Simulation summary

half-Heusler BiNiY (space group #216), +2% biaxial strain in the (001) plane
functional: optB88-vdW
cell volume per atom: 23.4 Å³ per atom

HfZrVS6 (space group Cm), spins alternating (110) planes
functional: r2SCAN+D3(BJ)
cell volume per atom: 21.1 Å³ per atom

MgCd3Se3Te (space group P3m1)
functional: DFT (r2SCAN)
cell volume per atom: 29.8 Å³ per atom

bismuth sulfide (Bi3S4) (space group #166), -0.8% biaxial strain in the (0001) plane
functional: DFT (LDA)
cell volume per atom: 24.6 Å³ per atom

Ni-Al compound NiAl (space group #166)
functional: LAK
cell volume per atom: 12.6 Å³ per atom
measured: NiAl (Pm-3m): volume = 11.96 Å³/atom (diffraction)

TaNb10 (space group C2/m), +1% biaxial strain in the (001) plane
functional: DFT-PBEsol
cell volume per atom: 17.6 Å³ per atom

FeCoNi3 (space group R3m)
functional: DFT-PBEsol
cell volume per atom: 10.5 Å³ per atom

aluminum bismuth sulfide (AlBiS) (space group #36), -3% biaxial strain in the (001) plane
functional: MACE-MPA-0 (machine-learned potential)
cell volume per atom: 26.8 Å³ per atom

Pd-Ag compound PdAg3 (space group #194)
functional: EAM (force field)
cell volume per atom: 16.5 Å³ per atom

yttrium carbide (YC12) (space group #225)
functional: PET-MAD-S 1.6 (machine-learned potential)
cell volume per atom: 6.9 Å³ per atom

TiNi2Al (space group Fm-3m), -0.8% biaxial strain in the (001) plane
functional: DFT (LDA)
cell volume per atom: 12.0 Å³ per atom

cobalt nitride (Co4N) (space group #221), +2.25% biaxial strain in the (001) plane
functional: DFT-PBEsol
cell volume per atom: 10.3 Å³ per atom

sodium chromium selenide (NaCrSe2) (space group #166)
functional: DFT-PBEsol
cell volume per atom: 20.2 Å³ per atom
measured: volume = 20.34 Å³/atom (4 K, diffraction)

Ta3MoN2 (space group P3m1)
functional: DFT (r2SCAN)
cell volume per atom: 13.1 Å³ per atom

Cs2Na2HfSe4 (space group C222)
functional: PET-OMat-S (machine-learned potential)
cell volume per atom: 39.0 Å³ per atom

rubidium lead phosphide (RbPbP) (space group #186)
functional: DFT-PBEsol
cell volume per atom: 32.5 Å³ per atom